DFT results

When orthorhombic Cd2HgSeTe2 in Imm2, no. 44 is calculated with r2SCAN+D4+SOC, the heat of formation is -0.5 eV/atom.

When rhombohedral Hg7S2Se3Te2 in R3m, no. 160 is calculated with DFT (r2SCAN), the heat of formation is -0.2 eV/atom.

We ran DFT-PBEsol on BaRh2P2 in I4/mmm and found that its heat of formation is -1.0 eV/atom.

We ran SevenNet-0 (machine-learned potential) on 3R-CuGaO2 and found that its average volume per atom is 11 Å³ per atom. In experiments on it, the volume is 11.32 Å³/atom (diffraction).